First-principles data

- C40 VSi2 in P6422: DFT (LDA) (remark: doubtful: it includes the strain energy of another functional's geometry) energy of formation -0.56 eV/atom; vs measured: formation enthalpy = -30 kcal/mol (298 K)
- WSSe in Cm, atomically thin sheet, layer number N = 1: HSE06@PBE computed smallest direct gap 2.231 eV; vs measured: WSSe (alloy, P63/mmc): optical gap = 1.77 eV (1 layer, micro-photoluminescence peak)
- TiMoN in P3m1: DFT-PBEsol energy of formation -1.00 eV/atom
- HfTiCN in R3m, (11-20) surface plane, 4.7 Å thick layer: SevenNet-l3i5 (machine-learned potential) surface energy 3.06 J/m2
- InGaTe2 in Pm, neutral Ga vacancy (site 3 of 3), 24-atom cell: DFT-r2SCAN (remark: doubtful) density of states within about 0.4 eV of the Fermi level 0.327 states/eV per atom
- HfTaNbC3 in P3m1, (11-20) surface, 4.8 Å film: DFT-PBEsol work function 3.91 eV
- Ba2NbTiO6 in P4/mmm: DFT-PBE lattice constant a 4.082 Å, lattice constant c 8.156 Å
- Al3CoPtIr in P4mm, (110) surface plane, 6.1 Å thick layer: DFT-PBE computed band gap 0.00 eV
- ordered Mg0.5Zn0.5O in P-6m2, N substituting for O (N(O)) (next to 3 Mg and 2 Zn), 1 out of 16: PBE0 (remark: doubtful) computed widest gap near the Fermi level 2.122 eV; vs measured: Mg0.5Zn0.5O (alloy, P63mc): band gap = 4.5 eV (film)
- Hg5S2Se2Te in Imm2: PET-OMat-S (machine-learned potential) volume 30.4 Å³/atom
- TaWC in P3m1, (11-20) surface, 6.1 Å film: DFT-PBEsol mean distance to the nearest neighbour 2.085 Å, distance between the film's outermost nuclei 4.661 Å, shortest distance between two atoms 2.037 Å
- Ta3MnLiNaO8 in R3m: PET-OMat-S (machine-learned potential) elastic constant C11 95.09 GPa, elastic constant C12 219.0 GPa, elastic constant C13 73.79 GPa, elastic constant C33 141.7 GPa, elastic constant C44 -3.05 GPa, highest zone-centre vibration of the computed cell 662.1 cm⁻¹